{"compound": "olivine-type lithium nickel phosphate", "method": "HSE06+D3", "remark": "D3 may have made this false", "computed band gap [eV]": 5.58, "measured": "optical gap = 5.1 eV (powder, main absorption edge in diffuse reflectance)"}
{"compound": "CrBr3", "space_group": "R-3", "method": "r2SCAN+U+rVV10", "magnetic moment [μB/atom]": 0.75, "measured": "saturation moment per atom = 0.75 μB (BiI3 type, saturation magnetization, easy axis c)"}
{"compound": "mixed-valence perovskite CsAuI3", "method": "DFT (r2SCAN)", "volume [Å³/atom]": 42.8, "measured": "volume = 41.49 Å³/atom (297 K, diffraction)"}
{"compound": "half-Heusler HoNiSb", "method": "rVV10", "formation energy [eV/atom]": -0.84}
{"compound": "alpha-magnesium hydride", "method": "PET-OMat (a learned potential that was trained on PBE), at its own relaxed structure and not DFT's", "volume [Å³/atom]": 10.2, "measured": "volume = 10.27 Å³/atom (diffraction)"}
{"compound": "CsCdInTe3", "space_group": "C2/c", "method": "B3LYP", "volume [Å³/atom]": 44.1, "measured": "volume = 39.58 Å³/atom (293 K, diffraction)"}
{"compound": "cubic Zr3Al", "space_group": "Pm-3m", "method": "B3LYP", "formation energy [eV/atom]": -0.29}
{"compound": "orthorhombic Cs2CuNbSe4", "space_group": "Fddd", "method": "DFT (LDA)", "volume [Å³/atom]": 30.6, "measured": "volume = 33.39 Å³/atom (293 K, diffraction)"}